Calculated properties

Compound  Space group  Case  Method  Remark  Result  experimental value
Ni8WV  Pmmm  -  SG4  -  calculated E_gap 0.00 eV  -
Hg2Pb2Se3Te  P3m1  -  PET-OMat-S (machine-learned potential)  -  formation energy per atom -0.34 eV atom⁻¹  -
Al3Ga2N5  Imm2  -  HSE  -  calculated E_gap 4.44 eV  Al3Ga2N5 (alloy, P63mc): band gap = 5.0 eV (film, 10 K, band-edge photoluminescence peak)
Zn2GeSn3O6  Cm  -  GGA-PBEsol  -  electron effective mass m* 0.52 m₀  -
Al3CoHf2  P63/mmc  -  r²SCAN  -  magnetization M 0.29 Bohr magnetons per atom  -
SnPbTe2  P2/m  -  r²SCAN  -  volume 33.7 Å³ per atom  -
Bi2O2Se (bismuth oxyselenide)  I4/mmm  +1.5% shear deformation between [001] and [100]  GGA-PBEsol  doubtful  hole conductivity effective mass (directional harmonic mean) 0.468 m₀  unstrained Bi2O2Se (I4/mmm): hole mass = 2.41 m_e (single crystal, longitudinal, ARPES)
Zn2MgCaSe4  Imm2  -  HSE  doubtful: a label or description may not fit the structure that was computed  calculated E_gap 2.65 eV  -
AlCu2Nb  P4/mmm  -  r²SCAN  -  calculated E_gap 0.00 eV  -
Pd3Ni2  C2/c  spins alternating (001) planes  GGA-PBEsol  -  magnetization M 0.00 Bohr magnetons per atom  -
RbNaRhF6  P312  -  SevenNet-0 (machine-learned potential)  without LO-TO splitting  ω_max(Γ) 541 1/cm  -
AgGaTe2  I-42d  -  PET-MAD-S 1.6 (machine-learned potential)  -  volume 30.8 Å³ per atom  volume = 29.51 Å³/atom (diffraction)
AlHg2CuSe4  Cm  +1% uniaxial strain parallel to [001]  r²SCAN  -  volume 25.5 Å³ per atom  -
Mn2Ga3  P-3m1  -2.4% biaxial strain in the (0001) plane  LDA  -  volume 13.3 Å³ per atom  -
SbGaO2S  P4mm  -  GGA-PBEsol  without LO-TO splitting  ω_max(Γ) 526 1/cm  -
Sn2NiCuAg4  Pm  -  PET-OMat-S (machine-learned potential)  -  formation energy per atom 0.03 eV atom⁻¹  -
AgKCl3  C2/c  -  PET-OMat-S (machine-learned potential)  doubtful: it relaxed to a cell whose proportions differ from the given one's by over 8%  frequency of the lowest Γ-point optical mode (negative values denote imaginary frequencies) 41.44 1/cm  -
CsKTeSe  P3m1  -  vdW-DF-cx  -  calculated lowest direct bandgap 0.937 eV  -
Al2Te3 (aluminum telluride)  I41md  +2.4% uniaxial strain parallel to [110]  GGA-PBEsol  -  volume 34.5 Å³ per atom  -
GaBN2  P3m1  -2% biaxial strain in the (0001) plane  GGA-PBEsol  without LO-TO splitting  ω_max(Γ) 1060 1/cm  -
W3Si2  P4/mbm  +1% biaxial strain in the (001) plane  r²SCAN  -  relative change in the (001) interplanar spacing -1.174 %  -
TiSnPtS6  P-31c  -  r²SCAN+rVV10  -  cell parameter a 6.126 angstrom; lattice parameter c 11.68 angstrom; density 4.848 g cm⁻³; mean NN distance 2.423 angstrom  -
PtRu2Zr3  P4/mmm  biaxially strained by +3% in the (001) plane  r²SCAN  -  calculated E_gap 0.00 eV  -
HfTi2Ta2N5  R-3m  on the lattice of HfTi2Mo2N5  LDA  doubtful  D(E) averaged from about 0.2 eV below to about 0.2 eV above E_F 0.364 states/eV per atom  -